1. CsFeS2O8 in #147: r2SCAN meta-GGA largest atomic moment 3.99 μB, magnetisation 0.00 T, lead of parallel spins over the best other order -8 meV per magnetic atom
2. MnNaF4 in #148: GGA-PBE largest atomic moment 3.12 μB, magnetisation 0.53 T, lead of parallel spins over the best other order 3 meV per magnetic atom [lab value: MnNaF4 (P21/c): ordered moment 3.52 μB (for Mn, at a low temperature, by neutron diffraction, on a powder)]
3. IrRb2Cs2O4 in #12: r2SCAN meta-GGA largest atomic moment 1.16 μB, magnetisation 0.00 T, lead of parallel spins over the best other order -5 meV per magnetic atom
4. VReBr6 in P31m: r²SCAN+U+rVV10 largest atomic moment 2.31 μB, magnetisation 0.00 T, lead of parallel spins over the best other order -139 meV per magnetic atom
5. CrLiF4 in #5: r²SCAN+U largest atomic moment 2.35 μB, magnetisation 0.00 T, lead of parallel spins over the best other order -2 meV per magnetic atom
6. HgYbCs2F6 in #225: r2SCAN meta-GGA largest atomic moment 0.80 μB
7. RhFe2Ba3O9 in #186: r²SCANh largest atomic moment 3.81 μB, magnetisation 0.00 T, lead of parallel spins over the best other order -3 meV per magnetic atom
8. MnPb2F6 in #44: r²SCAN+U largest atomic moment 4.17 μB, magnetisation 0.00 T, lead of parallel spins over the best other order -22.1 meV per magnetic atom